Cs2CaCdI6 (space group P-3m1)
functional: hybrid DFT (HSE06)
calculated smallest direct gap: 3.396 eV

kesterite-type copper zinc germanium sulfide, Pb incorporated on the Zn sublattice (Pb_{Zn}), 1 of 5 replaced
functional: r²SCAN-L
calculated widest gap near the Fermi level: 0.879 eV
calculated gap between filled and empty levels: 0.879 eV
experiment: undoped Cu2ZnGeS4 (I-4): band gap = 2.07 eV (300 K, optical transmission)

HfNiSi3 (space group Cmmm)
functional: PET-OMat-S (machine-learned potential)
formation energy: -0.53 eV per atom

AuAg5 (space group P4/mmm), (110) surface, 4.1 Å film
functional: hybrid DFT (HSE06)
work function: 4.46 eV

Ca4YSe5 (space group I4/mmm), (110) surface plane, film 11.6 angstroms in thickness
functional: rev-vdW-DF2
work function: 2.72 eV

KCuFCl2 (space group I4/mcm)
functional: DFT-PBEsol
density of states within about 0.2 eV of the Fermi level: 0.228 states/eV per atom

Cu2NiAsS4 (space group I-42m)
functional: DFT (r2SCAN)
volume: 17.8 Å³ per atom

cadmium silicon phosphide (space group I-42d)
functional: PET-OMAD-S (machine-learned potential)
volume: 20.9 Å³ per atom

Mg3Zn8Sn (space group P3m1), neutral Zn vacancy (site 3 of 4), 36-atom cell, from the pure elements
functional: hybrid DFT (HSE06)
remark: doubtful: it includes the strain energy of another functional's geometry
formation energy: 0.48 eV

RbTlI2 (space group R-3m), (10-10) surface, 8.7 Å film
functional: hybrid DFT (HSE06)
surface energy: 0.17 J/m²

TiCoAl2 (space group R3m), (11-20) surface plane, film 7.1 angstroms in thickness
functional: DFT (r2SCAN)
mean distance to the nearest neighbour: 2.416 Å
distance between the film's outermost nuclei: 5.906 Å
shortest distance between two atoms: 2.220 Å

Zr2AuC (space group P21/m)
functional: vdW-DF3-opt1
density of states within about 0.4 eV of the Fermi level: 0.617 states/eV per atom

TiRh2, thin film exposing the (010) face, around 8 Å in thickness
functional: vdW-DF3-opt2
density of states within about 0.2 eV of the Fermi level: 0.813 states/eV per atom

ZrRh2, thin film exposing the (100) face, approx. thickness 11 Å, Pt instead of the outermost Rh
functional: DFT-PBEsol
density of states within about 0.2 eV of the Fermi level: 0.804 states/eV per atom

TiMo5IrAg (space group Pmm2), Pt incorporated on the Ag sublattice (Pt_{Ag}), 1 of 4 replaced
functional: DFT (r2SCAN)
density of states within about 0.4 eV of the Fermi level: 0.940 states/eV per atom

MnAl6 (space group Cmcm), Pt incorporated on the Mn sublattice (Pt_{Mn}), 1 of 6 replaced
functional: DFT-PBEsol
density of states within about 0.4 eV of the Fermi level: 0.316 states/eV per atom

Pt2S3Se (space group C2/m)
functional: rev-vdW-DF2
volume: 20.7 Å³ per atom

MgPtCuIn (space group F-43m), (110) surface plane, film 6.7 angstroms in thickness
functional: DFT (r2SCAN)
work function: 4.32 eV

stannite-type copper cadmium tin sulfide
functional: DFT (r2SCAN)
lattice constant a: 5.586 Å
lattice constant c: 10.88 Å
experiment: a = 5.586, c = 10.834 Å (stannite, 300 K)

Al2Si2O7 (space group C2/m)
functional: DFT-PBEsol
calculated smallest direct gap: 5.407 eV

AlHfNbO6 (space group P42nm), (100) surface plane, film 4.7 angstroms in thickness
functional: hybrid DFT (HSE06)
ionization energy: 8.70 eV

Zr2Nb2C3 (space group R-3m), (11-20) surface plane, film 6.4 angstroms in thickness
functional: DFT-PBEsol
surface energy: 2.98 J/m²

Ga3Al3As2Sb4 (space group P3m1), B incorporated on the Ga sublattice (B_{Ga}) (site 2 of 3), 1 of 12 replaced
functional: hybrid DFT (HSE06)
calculated widest gap near the Fermi level: 0.244 eV
calculated gap between filled and empty levels: 0.244 eV

ZrInTe (space group I4/mmm)
functional: DFT (r2SCAN)
density of states within about 0.2 eV of the Fermi level: 0.431 states/eV per atom

Mg4RhCu3 (space group P4/mmm)
functional: hybrid DFT (HSE06)
density of states within about 0.4 eV of the Fermi level: 0.330 states/eV per atom

TiSbSe4, neutral Se vacancy (next to 2 Sb and 1 Ti) in a sheet, 36-atom cell, from the pure elements
functional: PET-MAD-S 1.6 (machine-learned potential)
formation energy: 0.59 eV

Cu2SnBr6 (space group R-3), sheet, 4 layers
functional: HISS
calculated band gap: 2.15 eV

Pb2PdCl6 (space group P21/c), (001) surface plane, film 12.1 angstroms in thickness
functional: HISS+SOC
ionization energy: 7.86 eV

Cu4ZnCdPb2Te8 (space group Amm2)
functional: hybrid DFT (HSE06)
calculated band gap: 0.00 eV

Cu2InGa3Te8 (space group F222)
functional: DFT (r2SCAN)
density of states within about 0.4 eV of the Fermi level: 0.488 states/eV per atom
energy of mixing from CuGa2Te4 and CuIn2Te4 in the P-42m structure: 5.809 meV/atom

Ba4PdCuZn2 (space group P-6m2), Ga incorporated on the Zn sublattice (Ga_{Zn}) (next to 3 Pd), 1 of 8 replaced
functional: MACE-MPA-0 (machine-learned potential)
substitution energy: -0.38 eV

HfPtSe3Te (space group C2/m), atomically thin sheet, thickness 1 layer
functional: HSE06+D3(BJ)
remark: doubtful
calculated band gap: 0.44 eV